- Ba3Lu2Se6 (I4/mmm): r²SCAN formation energy -2.20 eV/atom
- BaCaZnSb2 (Cmc21): SCAN (remark: doubtful: it includes the strain energy of another functional's geometry) formation energy -0.96 eV/atom
- ZrCr5Ga2 (P-4m2): HSE formation energy 0.76 eV/atom
- CaZn5S4Te2 (P3m1): r²SCAN formation energy -0.89 eV/atom
- PdPtBr6 (R-3): vdW-DF-cx (remark: doubtful: it includes the strain energy of another functional's geometry) formation energy -0.46 eV/atom
- Rh2PtCu3 (Amm2): r2SCAN+SOC formation energy 0.02 eV/atom
- Mg3GeSe4 (I-42m): DFT-LDA (remark: doubtful: it includes the strain energy of another functional's geometry) formation energy -0.87 eV/atom
- V3Al (P4/mmm): BEEF-vdW formation energy -0.16 eV/atom
- Hf3MoRu2 (P4/mmm): DFT-LDA formation energy -0.53 eV/atom
- Li2TlSb (Fm-3m): DFT-LDA formation energy -0.47 eV/atom
- Hf2ZrSSe5 (Cm): BEEF-vdW formation energy -1.38 eV/atom
- rhombohedral KNbO3 (R3m): MACE-MPA-0+D3(BJ) (machine-learned potential) formation energy -2.66 eV/atom; vs expt.: KNbO3 (orthorhombic perovskite, Amm2): formation enthalpy -1336 kJ/mol (powder, 298 K, oxide melt solution calorimetry with thermochemical cycle)
- AlInPSb (Cm): GGA-PBEsol formation energy -0.21 eV/atom
- Ta4CN (P-3m1): SevenNet-l3i5 (machine-learned potential) formation energy -0.72 eV/atom
- Pb3ZnSTe3 (R3m): PET-OMAD-S (machine-learned potential) formation energy -0.25 eV/atom
- Ti3Ta2NbC6 (P-3m1): PET-OMAD-S (machine-learned potential) formation energy -0.86 eV/atom
- Ba3La4S9 (R3): GGA-PBEsol formation energy -2.12 eV/atom
- Ba2AlIn3O8 (P3): PBEsol+D3(BJ) formation energy -2.15 eV/atom
- Hf2Zr4Ga3O3 (P1): GGA-PBEsol formation energy -1.48 eV/atom
- Ba2InO4 (I4/mmm): HSE formation energy -1.97 eV/atom
- AlSiO3 (P-31m): vdW-DF-cx (remark: doubtful: it includes the strain energy of another functional's geometry) formation energy -2.93 eV/atom
- stannite-type Cu2ZnGeS4: vdW-DF-cx formation energy -0.53 eV/atom
- GaAl3SeTe5 (Pm): rVV10 formation energy -0.39 eV/atom
- Rb2PtSe2 (Immm): SevenNet-l3i5 (machine-learned potential) formation energy -0.91 eV/atom